DFT results

Formula; Space group; Case; Theory; Remark; Result; experiment
FeAu2Cu; P4/mmm; -; EAM (force field); -; bulk modulus 146 GPa; -
TaRu5; Cmmm; -; PBEsol; -; "density of states within about 0.2 eV of the Fermi level 0.996 states/eV per atom; shear modulus (Hill average) 147.8 GPa; Young's modulus (Hill average) 382.8 GPa; Poisson's ratio (Hill average) 0.295; longitudinal speed of sound in a polycrystal 6.135 km/s; transverse speed of sound in a polycrystal 3.308 km/s"; -
ordered CaCd0.5Zn0.5TeSe; Pmm2; -; PBEsol+D3(BJ)+SOC; -; mean electron effective mass 0.18 m_e; -
HfZr5Al3N3; Cm; with the lattice vectors of HfZr5Ga3N3; r2SCAN; -; calculated band gap 0.00 eV; -
SnSeTe; P-3m1; under biaxial strain of +1.5% in the (0001) plane; rVV10; -; lowest optical phonon at the zone centre (negative if imaginary) 34.09 cm⁻¹; -
BaGa2PbO6; R-3; -; PBEsol; -; bulk modulus 98 GPa; -
ε-Au3In; -; pressure: 6 GPa; r2SCAN; doubtful: the k-mesh, or the interpolation on it, may be too coarse; "lattice constant a 4.661 Å; lattice constant b 5.909 Å; lattice constant c 5.125 Å; mean distance to the nearest neighbour 2.882 Å; shortest distance from Au to its first shell of neighbours 2.880 Å; longest distance from Au to its first shell of neighbours 2.980 Å"; Au3In (Pmmn): a = 4.746, b = 5.864, c = 5.168 Å (X-ray diffraction, on the paper's own axes)
SrCaMgAsSb; Cmc21; -; rVV10; -; calculated smallest direct gap 1.110 eV; -
CoMn8; I4/mmm; -; PET-OMat-S (machine-learned potential); not the ground state; lowest optical phonon at the zone centre (negative if imaginary) 132.8 cm⁻¹; -
Ag2Cu2InSn; I4mm; with the lattice vectors of Pd2Cu2InSn; PBEsol; -; lowest optical phonon at the zone centre (negative if imaginary) 71.91 cm⁻¹; -
Al3BN2P2; P-4m2; -; HSE06; -; calculated smallest direct gap 1.233 eV; -
NaBaSF; P4/nmm; [001] axis strained by +3.6%, remaining dimensions unchanged; RS-DDH; -; calculated band gap 5.15 eV; -
CdScSe2; R-3m; -; PET-OMat-S (machine-learned potential); -; bulk modulus 50 GPa; -
Cu2ZnSiS2Se2; Fmm2; at 4 GPa; HSE06; -; lowest optical phonon at the zone centre (negative if imaginary) 67.77 cm⁻¹; -
YLiO2; R-3m; -; PBEsol; -; "lowest optical phonon at the zone centre (negative if imaginary) 81.46 cm⁻¹; mean electronic relative permittivity 3.472; onset of strong absorption (10 per μm) 4.346 eV; reflectance at 589 nm 10.76 %; refractive index at 589 nm 1.977; extinction coefficient at 589 nm 0.000"; -
Ba3La4S9; R3; -; SevenNet-l3i5 (machine-learned potential); -; "shear modulus (Hill average) 15.07 GPa; Young's modulus (Hill average) 40.77 GPa; elastic constant C11 64.49 GPa; elastic constant C12 42.27 GPa; elastic constant C13 30.57 GPa; elastic constant C33 79.26 GPa"; -
titanium disulfide; Pca21; -; rMS-RPBEl; -; formation energy -1.02 eV/atom; TiS2 (P-3m1): formation enthalpy -400.8 kJ/mol (298.15 K)
strontium arsenide; P-3m1; -; PBEsol; -; "elastic constant C13 29.44 GPa; elastic constant C33 34.55 GPa; elastic constant C44 28.83 GPa; Poisson's ratio (Hill average) 0.291; longitudinal speed of sound in a polycrystal 3.705 km/s; transverse speed of sound in a polycrystal 2.010 km/s"; -
B3PAsSb; P3m1; pressure: 2 GPa; HSE06; -; volume 14.1 Å³/atom; -
RuCu8; I4/mmm; -; MACE-MPA-0 (machine-learned potential); -; bulk modulus 145 GPa; -
Cu3Co; Pm-3m; -; PBEsol; -; net magnetic moment 0.31 μB/atom; -
Fr2MoCuI6; Fm-3m; -; PBEsol+U; not the ground state; volume 35.9 Å³/atom; -
LuSc2Sn3O6; C2/m; -; HSE06; -; calculated band gap 0.00 eV; -
Si2Ge3C; Imm2; under biaxial strain of +0.5% in the (001) plane; r2SCAN; -; volume 18.0 Å³/atom; -
Ti3C2Si MAX phase; -; -; PET-MAD-S 1.6 (machine-learned potential); -; formation energy -0.97 eV/atom; -
CdHOBr; P63mc; under biaxial strain of +1.5% in the (0001) plane; PBEsol; -; "energy relative to the unstrained cell 2.126 meV/atom; mean in-plane stress, positive in tension 1.396 GPa"; -
TaNbMo6; P4/mmm; +2% biaxial strain in the (100) plane, other dimensions held; PBEsol; without LO-TO splitting; highest zone-center phonon frequency 243 cm-1; -
Ca4GeS5; I4; -; PET-OMAD-S (machine-learned potential); -; volume 22.0 Å³/atom; -
BaFI; P-6m2; -; r2SCAN; -; "lattice constant a 4.487 Å; lattice constant c 5.208 Å; density 5.181 g/cm³; mean distance to the nearest neighbour 2.951 Å"; BaFI (P4/nmm): density 5.45 g/cm³ (Eu-doped)
TiGeSi; C2/m; with the lattice vectors of MoGeSi; SCAN; -; calculated band gap 0.00 eV; -
La4PAsBiSb; P2/m; -; r2SCAN; -; density of states within about 0.2 eV of the Fermi level 0.086 states/eV per atom; -
Ba3Zn2P4; C2/m; -; MACE-MPA-0 (machine-learned potential); -; "shear modulus (Hill average) 26.96 GPa; Young's modulus (Hill average) 68.10 GPa; Poisson's ratio (Hill average) 0.263; longitudinal speed of sound in a polycrystal 4.229 km/s; transverse speed of sound in a polycrystal 2.398 km/s; elastic Debye temperature 267.1 K"; -